First-principles data

Pt2In (space group No. 139), external pressure of 15 GPa
functional: DFT-HSE06
DOS within ~0.2 eV of E_F: 0.305 states/eV per atom
Fermi velocity averaged over the Fermi surface: 9.789 10⁵ m/s
enthalpy difference with respect to the P63/mmc structure: 69.33 meV per atom

Ti2Fe2Ir4CoNi3Ga4 (space group No. 42)
functional: mBEEF
DOS within ~0.4 eV of E_F: 0.445 states/eV per atom
degree of spin polarisation around E_F: -2.14 %
largest atomic spin magnetic moment: 2.931 μB

Ga5NPAs3 (space group No. 8)
functional: DFT-PBEsol
remark: without LO-TO splitting
highest-frequency Γ mode without LO–TO splitting: 560 1/cm

InAl4As4Sb (space group No. 119)
functional: MN15
calculated E_gap: 2.84 eV

hcp Mn, HCP input structure, pressure 10 GPa
functional: MEAM (force field)
enthalpy difference with respect to the P63/mmc structure: -6.89 meV per atom

La4PSe3 (space group I4/mmm), +1.5% biaxial strain in the (001) plane
functional: DFT-r2SCAN
DOS within ~0.2 eV of E_F: 0.507 states/eV per atom
elastic strain energy: 7.452 meV per atom
avg. in-plane stress (+ = tension): 2.658 GPa

Sn2Re2Se5Te3 (space group No. 156), external pressure of 6 GPa
functional: r2SCAN+rVV10
lattice parameter along the a axis: 3.549 Å
unit-cell parameter c: 24.85 Å
mass per unit volume: 8.499 g/cm3
average nearest-neighbor distance ⟨d_NN⟩: 2.670 Å
shortest bond length from Se to its first coordination sphere: 2.525 Å
longest center-to-vertex distance in the Se coordination polyhedron: 2.705 Å

InAlAsSb (space group No. 123), lattice parameters set to InGaAsSb values
functional: DFT-PBEsol
DOS within ~0.2 eV of E_F: 0.565 states/eV per atom
Fermi velocity averaged over the Fermi surface: 7.230 10⁵ m/s

Au4Ga3Bi3 (space group P3m1)
functional: AM05
V/N: 23.1 Å³ per atom

Ce2HfO6 (space group No. 164)
functional: DFT-r2SCAN
orientationally averaged effective hole mass (harmonic average): 1.885 m0

CsInCdCl6 (space group No. 149)
functional: DFT-PBEsol
remark: doubtful
orientationally averaged effective hole mass (harmonic average): 7.397 m0

C16H10HgN4O2 (space group No. 2), external pressure of 1 GPa
functional: r2SCAN+D3(BJ)
V/N: 9.6 Å³ per atom
lab value: C16H10HgN4O2 (P-1) at ambient pressure: volume = 10.44 Å³/atom (85 K, diffraction)

TiW2CrN2 (space group No. 99)
functional: DFT-PBEsol
DOS within ~0.2 eV of E_F: 0.321 states/eV per atom

C16H22N2O4S (space group No. 1), external pressure of 4 GPa
functional: rVV10
V/N: 7.8 Å³ per atom
lab value: C16H22N2O4S (P1) at ambient pressure: volume = 9.77 Å³/atom (173 K, diffraction)

ScAgZn6 (space group No. 123)
functional: DFT-r2SCAN
mass per unit volume: 7.264 g/cm3
average nearest-neighbor distance ⟨d_NN⟩: 2.726 Å
lattice parameter along the a axis: 4.172 Å
unit-cell parameter c: 7.161 Å
average nearest-neighbor distance at the 12-coordinate Sc site: 2.847 Å

Nb3TaVN5 (space group No. 8), biaxial ε_∥ = +2%, (001) plane
functional: DFT-PBEsol
V/N: 10.5 Å³ per atom